{"compound": "trigonal S2 Se1 Sn2 Te1", "space_group": "P3m1, No. 156", "system": "neutral tellurium vacancy, 24-atom supercell", "method": "r2SCAN+D3(BJ)", "near-Fermi-level density of states (DOS, window half-width ≈ 0.4 eV) [states/eV per atom]": 0.279}
{"compound": "face-centered cubic nickel(110) surface", "system": "3.7 Å thick film", "method": "DFT (PBEsol)", "specific surface energy [J/m2]": 2.70, "experimental value": "Ni (Fm-3m): mean surface energy = 1.9 J/m²"}
{"compound": "rhombohedral Al1 Ga1 O3", "space_group": "R32, No. 155", "system": "neutral aluminum vacancy, 40-atom supercell", "method": "DFT (PBE)", "average outward displacement of the defect's nearest neighbors [Å]": 0.188, "displacement d_max of the most displaced host atom [Å]": 0.242}
{"compound": "rhombohedral Al1 Co1 O3", "space_group": "R-3, No. 148", "system": "indium-for-aluminum substitution, 1 in every 8 substituted", "method": "DFT (PBEsol)", "lattice parameter a [Å]": 4.838, "c-axis lattice parameter [Å]": 12.93, "mean dopant–neighbour distance over the 6 closest atoms [Å]": 2.112, "per-atom volume change ΔV/V0 [%]": 2.737}
{"compound": "SrSc2HfGe2", "space_group": "I4mm", "system": "neutral Ge vacancy (9-fold site), 30-atom cell", "method": "DFT (PBE)", "remark": "doubtful: the average over energy may be far from the value at the Fermi level itself, and can even change the other way", "near-Fermi-level density of states (DOS, window half-width ≈ 0.4 eV) [states/eV per atom]": 1.012}
{"compound": "orthorhombic Si2N2O (disilicon dinitride oxide)", "space_group": "Cmc2_1, No. 36", "system": "gallium-for-silicon substitution, 1 in every 12 substituted", "method": "DFT (PBEsol)", "lattice parameter a [Å]": 9.017, "cell length b [Å]": 5.550, "c-axis lattice parameter [Å]": 4.915, "mean dopant–neighbour distance over the 4 closest atoms [Å]": 1.863, "per-atom volume change ΔV/V0 [%]": 2.481}
{"compound": "fcc platinum", "method": "RPBE", "near-Fermi-level density of states (DOS, window half-width ≈ 0.2 eV) [states/eV per atom]": 1.769, "average vF [10⁵ m/s]": 4.343}
{"compound": "NaTl-type LiZn", "space_group": "Fd-3m", "system": "(111) surface, 7.0 Å film", "method": "DFT-LDA", "remark": "doubtful: it includes the strain energy of another functional's geometry", "specific surface energy [J/m2]": 0.88}
{"compound": "Ti", "space_group": "Cmcm", "method": "PET-MAD-S 1.6 (machine-learned potential)", "mean atomic volume [Å^3/atom]": 17.4, "experimental value": "Ti (P63/mmc): volume = 17.66 Å³/atom (diffraction)"}
{"compound": "triclinic Ga1 In2 P3", "space_group": "P1, No. 1", "method": "PBE+D4", "theoretical E_gap [eV]": 0.79}
{"compound": "α-bismuth oxide(100) surface", "system": "10.8 Å thick film", "method": "r2SCAN meta-GGA", "specific surface energy [J/m2]": 0.52}
{"compound": "monoclinic ordered Ge0.8Si0.2", "space_group": "C2/m, No. 12", "method": "GFN1-xTB (tight binding)", "theoretical widest band gap in the vicinity of the Fermi level [eV]": 0.305, "theoretical E_LUMO − E_HOMO [eV]": 0.305, "experimental value": "Ge0.8Si0.2 (diamond, random alloy, Fd-3m): band gap = 0.85 eV (300 K)"}